Calculated properties

| crystal | symmetry | case | theory | remark | magnetic moment [μB per atom] | lab value |
|---|---|---|---|---|---|---|
| Co1 Cu1 | P$\bar{6}$m2 | (11$\bar{2}$0) slab, 6.2 Å thick | PBE | - | 0.88 | - |
| MnAl | P4/mmm | (110) surface, 7.7 Å film | PBEsol | - | 1.20 | - |
| manganese monoantimonide | P6$_3$/mmc | (11$\bar{2}$0) slab, 6.0 Å thick | PBE | - | 1.70 | - |
| chromium diboride | - | thin film exposing the (11$\bar{2}$0) face, around 7 Å in thickness | PBEsol | - | 0.12 | - |
| Cu2Sb-type manganese aluminum germanide | - | (100) slab, 3.9 Å thick | vdW-DF2 | - | 1.11 | - |
| Er1 Se1 Te1 Tl1 | R3m | (11$\bar{2}$0) slab, 4.3 Å thick | PBE | - | 0.73 | - |
| Al1 C1 Mn3 | Pm$\bar{3}$m | - | optB88-vdW | - | 1.20 | net moment = 0.72 μB/atom (extrapolated to 0 K, from the saturation magnetisation, on an induction-melted alloy) |
| O'3-sodium nickelate | C2/m | - | r²SCAN | - | 0.25 | - |
| KRb3Ni2O4 | Amm2 | - | r²SCAN | - | 0.40 | - |
| HfTiVN3 | Imm2 | (010) surface, 4.4 Å film | PBE | doubtful | 0.14 | - |
| Co3 Ru1 | P6$_3$/mmc | (0001) slab, 8.0 Å thick | PBEsol | doubtful | 1.19 | - |
| tetragonal iron hemiboride | - | (101) slab, 8.0 Å thick | PBEsol | - | 1.27 | - |